DFT results

Task: estimate the hybrid DFT (HSE06) result for Zr₅TiN₆ (#174).
Answer: calculated E_gap 0.00 eV

Q: What does r2SCAN-L give for La₃Bi₂Se (#164)?
A: The calculated E_gap is 0.00 eV.

Task: estimate the MS-B86bl result for a free-standing 2D crystal of Mo₂ReSe₆ (#8) (2-layer slab).
Answer: calculated E_gap 0.00 eV

Task: estimate the r2SCAN+SOC result for Ba₃Sr₂Pd (#71).
Answer: calculated E_gap 0.00 eV

Task: estimate the hybrid DFT (HSE06) result for V₂MoMn (#225).
Answer: calculated E_gap 0.00 eV

Task: estimate the DFT (LDA) result for a sheet of WMoS3Te (Pm) (1 layer).
Answer: calculated E_gap 1.46 eV

Q: What does OFR2 give for ZrTiTeSe₂S (#10)?
A: The calculated E_gap is 0.00 eV.

Q: What does hybrid DFT (HSE06) give for the (11-20) surface of FrLuS2 (P63/mmc) (6.0 Å film)?
A: The calculated E_gap is 2.63 eV.

Q: What does rVV10 give for Ag₂IrBr₆ (#148)?
A: The calculated E_gap is 0.00 eV.

Task: estimate the SCAN+rVV10 result for the TaPt (110) surface (#129) (14.2 Å thin film).
Answer: calculated E_gap 0.00 eV
In experiments on bulk TaPt (phase not stated), the band gap is 0 eV (a metal, no gap).

Task: estimate the TPSS result for MgWSe₄ (#13).
Answer: calculated E_gap 0.00 eV

Task: estimate the r2SCAN+SOC result for the MgIn₂Se₄ (101) surface (#121) (15.5 Å thin film).
Answer: calculated E_gap 1.40 eV

Q: What does HISS give for the Ba₂Pt₃Zn₆ (101̄0) surface (#189) (20.3 Å thin film)?
A: The calculated E_gap is 0.00 eV.

Task: estimate the HISS result for the Sc₃HfC₂S₂ (112̄0) surface (#156) (8.5 Å thin film).
Answer: calculated E_gap 0.00 eV

Task: estimate the DFT (r2SCAN) result for the Pt₆NiZn₂ (010) surface (#69) (11.2 Å thin film).
Answer: calculated E_gap 0.00 eV

Task: estimate the DFT (PBEsol) result for a (001) slab of CaO₂ (~14 Å thick, outermost Ca replaced by Ba) (remark: doubtful).
Answer: calculated E_gap 0.73 eV

Q: What does DFT (PBEsol) give for Au₅In₂Sb₂ (#164)?
A: The calculated E_gap is 0.00 eV.

Task: estimate the hybrid DFT (HSE06) result for the BaTaRhO₆ (112̄0) surface (#149) (7.9 Å thin film).
Answer: calculated E_gap 1.43 eV

Task: estimate the PBEsol+D3 result for Sr₂SI₂ (#12).
Answer: calculated E_gap 2.82 eV

Task: estimate the OFR2 result for the (101) surface of CaZn (Pm-3m) (10.2 Å film).
Answer: calculated E_gap 0.00 eV

Task: estimate the HSE12s result for TiNbRh₆In₄ (#139).
Answer: calculated E_gap 0.00 eV

Q: What does hybrid DFT (HSE06) give for the LuPd₂Si (100) surface (#62) (10.7 Å thin film)?
A: The calculated E_gap is 0.00 eV.

Q: What does hybrid DFT (HSE06) give for the W₂Al (112̄0) surface (#164) (11.1 Å thin film)?
A: The calculated E_gap is 0.00 eV.

Q: What does hybrid DFT (HSE06) give for Ag₃BiO₄ (#218)?
A: The calculated E_gap is 0.00 eV.

Q: What does hybrid DFT (HSE06) give for TiSe₂ (#29)?
A: The calculated E_gap is 0.67 eV.
When TiSe2 (1T, normal (undistorted) phase, P-3m1) is measured, the band gap is 0.08 eV (single crystal, ARPES).

Q: What does PBEsol+D3(BJ) give for NaLiInGaS₄ (#5)?
A: The calculated E_gap is 2.45 eV.

Q: What does hybrid DFT (HSE06) give for the (001) surface of Ca2Pd2In3 (C2/m) (13.6 Å film)?
A: The calculated E_gap is 0.00 eV.

Task: estimate the GW (G0W0@r2SCAN) result for ZnTa2N4 (Fd-3m).
Answer: calculated E_gap 0.85 eV

Task: estimate the DFT (r2SCAN) result for MnNi₃Ga₂ (#164).
Answer: calculated E_gap 0.00 eV

Q: What does DFT (r2SCAN) give for a (001) slab of NiAu₂ (slab thickness of about 13 Å)?
A: The calculated E_gap is 0.00 eV.

Q: What does rev-vdW-DF2 give for the CdZnSe₂ (100) surface (#31) (4.1 Å thin film)?
A: The calculated E_gap is 2.24 eV.
Measurements on bulk CdZnSe2 (alloy, F-43m) find a band gap of 2.1 eV (experimental value quoted from Adachi's 2009 compilation).

Q: What does HSE06+D3 give for a free-standing 2D crystal of CdI₂ (#164) (2-layer slab)?
A: The calculated E_gap is 3.38 eV.
As measured, bulk CdI2 (phase not stated) has a band gap of 3.1 eV (bulk).